Simulation summary

orthorhombic AgInS2 (space group Pna21, orthorhombic), (010)-oriented surface by r²SCAN → γ_surf 0.4 J/m^2
rhombohedral GdCuO2 (space group R-3m, rhombohedral) by r2SCAN+U+rVV10 → ρ 6.60 g/cm3, E_hull (compound itself excluded from the hull) 30 meV/atom
rhombohedral Sc6NpO12 (space group R-3, rhombohedral) by r²SCAN → elongation of the equilibrium morphology 1, equilibrium crystal shape (ECS) flatness 1.24, fraction of the Wulff shape covered by the predominant {hkl} family 45 %, Wulff-shape surface energy Σγ_hkl A_hkl/ΣA_hkl 1.14 J/m^2, ΔEf (5 nm particle) -3.576 eV atom⁻¹, sphericity (Wulff construction) 0.88
tetragonal PrMo2Si2C (space group P4/mmm, tetragonal) by r²SCAN → atomic volume 16 Å³/atom; vs lab value: volume = 16.01 Å³/atom (295 K, diffraction)
cubic WZn3 (space group Pm-3m, cubic) by r²SCAN → ρ 11.31 g/cm3, E_hull (compound itself excluded from the hull) 110 meV/atom, cohesive energy Ec 2.99 eV atom⁻¹, DOS at the Fermi level 0.20 per eV per atom
trigonal Y3Bi2Se (space group P-3m1, trigonal) by r2SCAN+rVV10 → formation enthalpy -1.4 eV atom⁻¹
defect chalcopyrite HgIn2Te4 by r2SCAN+rVV10 → ρ 6.35 g/cm3, E_hull (compound itself excluded from the hull) -16 meV/atom, cohesive energy Ec 2.67 eV atom⁻¹; vs lab value: density = 6.3 g/cm³ (defect chalcopyrite (uncertain))
rhombohedral Li12Cd6In (space group R-3, rhombohedral), (32-51)-oriented surface by r²SCAN → WF 3.7 eV